| Crystal | Space group | Case | Functional | Remark | Result | measured |
|---|---|---|---|---|---|---|
| marcasite-type FeSe2 | Pnnm | - | OFR2 | - | longitudinal speed of sound 6.07 km/s; transverse speed of sound 3.73 km/s; Debye temperature 482 K | Debye temperature = 366 K (calorimetric) |
| stibnite antimony(III) sulfide | - | - | BLYP | it relaxed far from the starting structure; without LO-TO splitting | highest zone-center phonon frequency 327 cm-1 | - |
| manganese tetraboride | P2₁/c | - | HSE06 | - | elastic constant C33 558 GPa; elastic constant C44 264 GPa; elastic constant C66 271 GPa | - |
| xenotime terbium orthophosphate | - | - | vdW-DF3-opt2 | - | bulk modulus 150 GPa | - |
| CsCl-type TlI | Pm-3m | - | revTPSS | - | volume 37.0 Å³/atom | volume = 36.99 Å³/atom (diffraction) |
| NaBa2Cu3S5 | C2/m | - | r²SCAN | - | formation energy -1.20 eV/atom | - |
| NaCl-type tin monotelluride | - | - | AM05 | - | bulk modulus 45 GPa | bulk modulus = 45.7 GPa (cubic, single crystal, 80 K, from single-crystal elastic constants) |
| diiron arsenide | P4/nmm | - | vdW-DF3-opt2 | - | longitudinal speed of sound 5.05 km/s; transverse speed of sound 2.22 km/s; Debye temperature 318 K | Debye temperature = 296 K (polycrystal, calorimetric, low-temperature specific heat) |
| BaFeSi4O10 | P4/ncc | - | MS2 | - | bulk modulus 87 GPa | bulk modulus = 62 GPa (gillespite I (tetragonal), single crystal, isothermal, static compression) |
| BeI2 | I41/acd | - | rev-vdW-DF2 | - | lattice constant a 12.072 Å; lattice constant c 21.503 Å | a = 12.19, c = 21.325 Å (diffraction) |
| AuTeI | P2₁/c | - | optB88-vdW | - | formation energy -0.10 eV/atom | - |
| uranium trisilicide | Pm-3m | - | HSE06+D3 | - | formation energy -0.49 eV/atom | formation enthalpy = -128.9 kJ/mol, or -0.3339 eV/atom (tellurium reaction calorimetry) |
| lithia | Fm-3m | - | HSE06 | - | calculated least direct gap 7.17 eV | - |
| Pr₃Ga₃Ge₂O₁₀S₃ | P-62c | - | vdW-DF3-opt2 | - | lattice constant a 10.099 Å; lattice constant c 7.400 Å | - |
| Bi2WO6 | Pca21 | - | PBE0 | - | formation energy -1.66 eV/atom | formation enthalpy = -1441 kJ/mol (oxide-melt solution calorimetry) |
| body-centered orthorhombic beryllium hydride | - | - | r2SCAN, at 300 K with vibrations | - | volume 8.2 Å³/atom | volume = 8.09 Å³/atom (diffraction) |
| full-Heusler Ru₂VSi | - | - | r2SCAN0 | - | volume 12.6 Å³/atom | - |
| Nd2Te3 | Pnma | - | HSE06+D3 | - | formation energy -1.78 eV/atom | Nd2Te3 (phase not stated): formation enthalpy = -190 kcal/mol (298 K) |
| alpha-iron tetraphosphide | P2₁/c | based on the r2SCAN crystal structure | HISS | - | calculated band gap 2.46 eV | band gap = 0.32 eV (monoclinic, 300 K, thermal gap, twice the resistivity activation energy, resistivity vs temperature) |
| Ni2TiSn | Fm-3m | - | PBE0 | - | net magnetic moment 0.00 μB/atom | - |
| trigonal lithium hexafluorozirconate | - | - | r²SCAN | the highest polar mode's | TO phonon at Γ 494 cm⁻¹ | - |
| YNiSb | F-43m | - | PBE+U | - | lattice constant a 6.381 Å | a = 6.312 Å (diffraction) |
| ZrTe₃O₈ | Ia-3 | - | r2SCAN+rVV10 | - | cohesive energy 4.83 eV per atom | - |
| α-niobium subcarbide | Pnma | - | vdW-DF3-opt2 | - | volume 13.9 Å³/atom | - |
| zircon-type lutetium orthophosphate | I4₁/amd | - | HSE06+D3 | - | elastic constant C33 404 GPa; elastic constant C44 87.6 GPa; elastic constant C66 22.2 GPa | C33 = 382 GPa (Brillouin scattering), C44 = 84.6 GPa (Brillouin scattering), C66 = 21.7 GPa (Brillouin scattering) |
| Mo2S3 | P21/m | - | PBEsol | - | formation energy -0.82 eV/atom | formation enthalpy = -387 kJ/mol (298 K) |
| rock-salt cadmium(II) oxide | - | - | PBE | - | longitudinal speed of sound 4.86 km/s; transverse speed of sound 2.38 km/s; Debye temperature 333 K | Debye temperature = 415 K (cubic) |
| BaAl₄Se₇ | Pc | - | r²SCAN | - | lattice constant a 7.688 Å; lattice constant b 6.576 Å; lattice constant c 14.838 Å; cell angle β 121.02 degrees | - |
| B2 iron monoaluminide | - | - | vdW-DF2 | - | elastic constant C33 226 GPa; elastic constant C44 118 GPa; elastic constant C66 118 GPa | - |
| LiBa₄Ga₅Se₁₂ | P-42₁c | lattice parameters and atomic positions from r2SCAN+rVV10 | DD-RSH-CAM with spin-orbit coupling | - | calculated least direct gap 3.39 eV | - |
| HgIn2Te4 | I-42m | - | optB88-vdW | - | lattice constant a 6.283 Å; lattice constant c 12.778 Å | a = 6.186, c = 12.37 Å (defect stannite) |
| α-tin(II) sulfide | - | - | vdW-DF3-opt2 | - | longitudinal speed of sound 3.53 km/s; transverse speed of sound 2.07 km/s; Debye temperature 231 K | longitudinal speed of sound = 3715 m/s (ultrasonic pulse echo), transverse speed of sound = 1701 m/s (ultrasonic pulse echo), Debye temperature = 270 K (orthorhombic, 80 K) |